Calculated properties

Formula & Symmetry & System & Functional & Result & lab value \\
\hline
chalcopyrite ZnGeAs2 & No. 122 & gap: own, wavelength: 589, thickness: 500 & r2SCAN & computed blueshift of the optical absorption onset from the electronic band gap 0.12 eV; computed EP at the smallest direct gap 5.24 eV; refractive index n (λ = 589 nm) 4.26; birefringence Δn at 589 nm 0.120 & refractive index = 3.5 (experimental value quoted from a compilation) \\
Na2SeS4 & Pnma & - & HSE06 & computed smallest direct gap 2.38 eV & - \\